DFT results

Q: What does optPBE-vdW give for Rh3NiGa2 in #65?
A: The energy of formation is -0.4 eV/atom.

Q: What does r2SCAN meta-GGA give for CaMg3C8 in #71?
A: The density is 2.078 g/cm³, the mean distance to the nearest neighbour is 1.586 Å, the lattice constant a is 5.550 Å, the lattice constant b is 6.003 Å, the lattice constant c is 10.03 Å and the mean distance from Mg to its 2 nearest neighbours is 2.227 Å.

Task: estimate the WC result for TaIrSi in #216.
Answer: lowest optical phonon at the zone centre (negative if imaginary) 200.1 cm⁻¹

Q: What does r2SCAN meta-GGA give for MgRuCoSi in F-43m (on the lattice of MgRuRhSi)?
A: The mean distance to the nearest neighbour is 2.572 Å and the mean distance from the Co site to its 8 nearest neighbours is 2.572 Å.

Q: What does DFT-LDA give for P2S3 in #2?
A: The volume is 21 Å³/atom.

Q: What does PET-OMAD-S (machine-learned potential) give for YScInN3 in #156?
A: The bulk modulus is 177 GPa.

Q: What does HSE06 hybrid DFT give for BaS2 in #71 (+3.6% (010) biaxial strain, out-of-plane dimension fixed)?
A: The calculated band gap is 2.1 eV.
In experiments on BaS2 (C2/c), the optical gap is 2.7 eV (give or take 0.1, taken as an indirect gap, at room temperature, from a Tauc plot of transmittance, on a polycrystalline film).

Task: estimate the HSE06 hybrid DFT result for PbZnO2 in Pnma (at 8 GPa).
Answer: calculated smallest direct gap 2.761 eV

Q: What does DFT (PBEsol) give for InGaBP3 in #156 (-0.5% isotropic strain within the (0001) plane)?
A: The calculated band gap is 0.2 eV.

Q: What does MACE-MPA-0 (machine-learned potential) give for Ca2Al3 in #71?
A: The volume is 25 Å³/atom.

Q: What does HSEsol give for BaMgAl in I4/mmm (+2% uniaxial strain along [110])?
A: The density of states within about 0.2 eV of the Fermi level is 0.574 states/eV per atom, the energy relative to the unstrained cell is 1.951 meV/atom and the uniaxial stress, positive in tension is 0.924 GPa.

Task: estimate the r2SCAN meta-GGA result for ordered In0.25Al0.75P0.75As0.25 in #25 (+1.5% (001) biaxial strain, out-of-plane dimension fixed).
Answer: mean distance to the nearest neighbour 2.437 Å, shortest distance from In to its first shell of neighbours 2.554 Å and longest distance from In to its first shell of neighbours 2.556 Å

Task: estimate the SOGGA11 result for Pd2Au3In3 in #189.
Answer: volume 19 Å³/atom

Task: estimate the HSE06 hybrid DFT result for ordered In0.5Ga0.5Sb0.5As0.5 in #129 (remark: doubtful: the cell and its end members may not have kept one structure).
Answer: energy of mixing from InGaSb2 and InGaAs2 in the P4/nmm structure 9.506 meV/atom

Task: estimate the HSE06 hybrid DFT result for RbK2I3 in P-3m1.
Answer: volume 48 Å³/atom

Q: What does BEEF-vdW give for antifluorite Li2O (uniaxially strained by +4.5% along [001])?
A: The lowest optical phonon at the zone centre (negative if imaginary) is 382.2 cm⁻¹.

Q: What does DFT (PBEsol) give for Mg2ZnCu3 in #166?
A: The resistivity times mean free path, ρλ (along c) is 7.550 10⁻¹⁶ Ω m².

Q: What does SOGGA give for Mg3GeO in #221 (remark: without LO-TO splitting)?
A: The top optical phonon is 429 cm-1.

Task: estimate the PET-OMat-S+D3(BJ) (machine-learned potential) result for Ca3SSe2 in P-3m1 (at 0.5 GPa).
Answer: mean lattice thermal conductivity at 300 K 9.363 W/(m K), lattice thermal conductivity across the c axis at 300 K 9.786 W/(m K), lattice thermal conductivity along the c axis at 300 K 8.516 W/(m K) and mean lattice thermal conductivity at 300 K with a single isotope of each element 9.896 W/(m K)

Task: estimate the DFT (PBEsol) result for Cs2ZrCl6 in #164 (remark: doubtful: two programs disagree under PBEsol).
Answer: hole mass (harmonic mean over directions) 2.488 m_e

Task: estimate the DFT (PBEsol) result for In2S3 in #167 (+3% [0001]/[1-100] shear strain) (remark: without LO-TO splitting).
Answer: top optical phonon 341 cm-1
Experiment gives unstrained In2S3 (tetragonal defect spinel, I41/amd) a highest zone-centre phonon of 367 cm⁻¹ (Raman scattering).

Q: What does r2SCAN meta-GGA give for TaNb3C2N2 in P-6m2?
A: The volume is 11 Å³/atom.

Task: estimate the r2SCAN meta-GGA result for MnTe in F-43m.
Answer: volume 32 Å³/atom
Experiment gives MnTe (P63/mmc) a volume of 26.62 Å³/atom (diffraction).

Q: What does DFT (PBEsol) give for CdIn2SiN4 in #121?
A: The lowest optical phonon at the zone centre (negative if imaginary) is 117.1 cm⁻¹.